First-principles data

| Crystal | Space group | Functional | Result | experimental value |
|---|---|---|---|---|
| B1 CrN | - | r2SCAN | site magnetic moment (max.) 2.33 Bohr magnetons; magnetization 0.00 T; ferromagnetic stabilization energy relative to the lowest competing magnetic order -249 meV per magnetic atom | ordered moment 2.4 μB (for Cr, in the orthorhombic phase below the Néel point, by neutron diffraction) |
| Ra3Cl | No. 182 | r2SCAN | site magnetic moment (max.) 0.06 Bohr magnetons; magnetization 0.05 T; abs((N_↑ − N_↓)/(N_↑ + N_↓)) at EF 41 % | - |